{"formula": "BaRh2SnO6", "sg": "Cmcm", "case": "temperature: 300", "xc": "HSE06", "lattice thermal conductivity along the most conductive direction at room temperature from the Boltzmann transport equation with HSE06 [W/m-K]": 17.52, "isotropic average of κl at room temperature in the absence of isotopic disorder (HSE06 Boltzmann transport calculation) [W/m-K]": 12.56, "HSE06-BTE ratio of four-phonon to total scattering for heat-conducting modes at room temperature [%]": 4.7, "Λ50 at room temperature (phonon BTE, HSE06) [nm]": 25.9, "300 K lattice thermal conductivity (LTC) along a from the Peierls–Boltzmann equation using HSE06 [W/m-K]": 16.12, "lattice thermal conductivity along the b axis at room temperature from the Boltzmann transport equation with HSE06 [W/m-K]": 17.52}
{"formula": "OsBeGe", "sg": "Fdd2", "case": "(111) surface", "xc": "r2SCAN", "remark": "may be polar", "E_surf [J m-2]": 2.17}
{"formula": "defect chalcopyrite CdAl2S4", "sg": "I-4", "xc": "r2SCAN+rVV10", "incompressibility [GPa]": 46, "experiment": "bulk modulus = 44.6 GPa (defect chalcopyrite, second-order Birch-Murnaghan fit, high-pressure X-ray diffraction)"}
{"formula": "Ti2ON", "sg": "R-3m", "xc": "r2SCAN", "modulus of rigidity [GPa]": 138, "elastic modulus (E) [GPa]": 350}
{"formula": "behierite (TaBO4)", "case": "temperature: 300", "xc": "r2SCAN", "lattice contribution to the c-axis thermal conductivity at room temperature from Boltzmann transport theory at the r2SCAN level [W/m-K]": 52.07, "lattice heat conductivity over linear thermal expansivity (λ_lat/α) at room temperature with the r2SCAN functional [MW/m]": 15.06}
{"formula": "In5SnSb3Te", "sg": "P1", "xc": "Meep, on r2SCAN+rVV10 with the gap of HSE06", "wire-grid PER at 193 nm [dB]": 10.6, "TM transmittance of the wire-grid polarizer at 193 nm [%]": 28}
{"formula": "TiCdAl38Sb40", "sg": "P-42m", "xc": "r2SCAN+rVV10", "V/N [Å³ per atom]": 29.4}
{"formula": "KF", "sg": "P6_3/mmc", "xc": "HSE06", "highest Γ-point phonon frequency without LO–TO splitting (HSE06) [1/cm]": 282, "band strength A of the most intense infrared absorption with the HSE06 hybrid functional [km/mol per formula unit]": 189, "volume-normalised total infrared band strength at the HSE06 level [km/mol per Å³]": 7.57, "HSE06 IR intensity ratio I_max/ΣI [%]": 65, "strongest IR-active phonon frequency from the HSE06 hybrid functional [1/cm]": 175, "experiment": "KF (Fm-3m): highest zone-centre phonon = 185.8 cm⁻¹"}
{"formula": "MgBeSi2As4", "sg": "I-42m", "xc": "HSE06", "calculated Eg^dir [eV]": 1.20}
{"formula": "Pb3SnGe4Te8", "sg": "Cm", "xc": "r2SCAN+rVV10", "formation energy from the elements [eV/atom]": -0.21}
{"formula": "La7AcO8Te2Se2", "sg": "Amm2", "xc": "r2SCAN+rVV10", "formation energy from the elements [eV/atom]": -3.37}
{"formula": "CuZnAuSiTe4", "sg": "I-4", "case": "temperature: 300", "xc": "Boltzmann equation in PET-MAD, on a structure that the potential relaxed and DFT didn't", "mean lattice thermal conductivity κL at room temperature (BTE, machine learning potential) [W/m-K]": 0.95, "maximum directional lattice thermal conductivity κ_lat at room temperature (BTE with MLIP force constants) [W/m-K]": 1.02, "smallest eigenvalue of κ_lat (ML potential, phonon BTE, T = 300 K) [W/m-K]": 0.81, "κL anisotropy (max/min) at room temperature from the phonon BTE with an ML potential": 1.27, "average isotopically pure lattice thermal conductivity at room temperature (BTE, machine-learning potential) [W/m-K]": 0.96, "average phonon linewidth-to-frequency ratio at room temperature from the Boltzmann transport equation with a machine-learned interatomic potential [%]": 5.06}
{"formula": "MgNi3O7", "sg": "P-1", "xc": "r2SCAN", "incompressibility [GPa]": 87}
{"formula": "Ba3LaAlTiO8", "sg": "Pc", "xc": "r2SCAN", "incompressibility [GPa]": 84}
{"formula": "KGa4AlSnP6", "sg": "P3m1", "case": "(11-20) surface plane", "xc": "r2SCAN", "E_surf [J m-2]": 0.87}
{"formula": "VIrGe", "sg": "F-43m", "xc": "r2SCAN+rVV10", "V/N [Å³ per atom]": 16.1}